formula & symmetry & theory & remark & bulk modulus B_0 [GPa] & expt. \\
\hline
CsKLi2Se2 & P4mm & GGA-PBEsol & - & 19 & - \\
monoclinic Zr2TiS3H3Cl3 & Cm & rVV10 & - & 47 & - \\
tetragonal Pd2AgZn & P4/mmm & PET-OMat-S (machine-learned potential) & - & 126 & - \\
hexagonal CaScB4 & P6/mmm & PET-OMat-S (machine-learned potential) & - & 143 & - \\
trigonal SrCaNI & P-3m1 & GGA-PBEsol & - & 51 & - \\
EuMn2Bi2 & P-3m1 & GGA-PBEsol & not the ground state & 37 & - \\
tetragonal NbVW & P4/nmm & MACE-MPA-0 (machine-learned potential) & - & 235 & - \\
orthorhombic CaEuPdPtGe6 & Amm2 & PET-OMat-S (machine-learned potential) & - & 76 & - \\
LaPt2Al2B & P4/mmm & GGA-PBEsol & - & 137 & - \\
hexagonal LiCaBi & P63mc & PET-OMAD-S+D3(BJ) (machine-learned potential) & - & 27 & - \\
CsAu3Te2 & P-3m1 & MACE-MPA-0 (machine-learned potential) & doubtful: it relaxed to a cell whose proportions differ from the given one's by over 8% & 12 & - \\
orthorhombic Ta2MoWN4 & Amm2 & GGA-PBEsol & - & 374 & - \\
monoclinic Ca4Sn2Te3Se3 & C2/m & PET-OMat-S (machine-learned potential) & - & 41 & - \\
alpha-copper gallium oxide & - & GGA-PBEsol & - & 167 & bulk modulus 202 GPa (delafossite, powder) \\
tetragonal Nb2Se & P4/nmm & rVV10 & - & 76 & - \\
triclinic Sr4SnSi2GeO12 & P1 & MACE-MPA-0 (machine-learned potential) & - & 56 & - \\
Sn2HfS3Se3 & P3m1 & rVV10 & - & 35 & - \\
tetragonal BeMg3Te4 & I-42m & MACE-MPA-0 (machine-learned potential) & - & 46 & - \\
trigonal LiScTe2 & P-3m1 & HSE & - & 37 & - \\
rhombohedral CdHg3S3Se & R3m & GGA-PBEsol & - & 58 & - \\
tetragonal TaPd2Cu & I4/mmm & GGA-PBEsol & - & 226 & - \\
CsAlTe2 & C2 & GGA-PBEsol & - & 9 & - \\
Ga3Al4Sb7 & I-4m2 & GGA-PBEsol & - & 53 & - \\
monoclinic Cd3HgSSeTe2 & Cm & Stillinger-Weber (force field) & - & 48 & - \\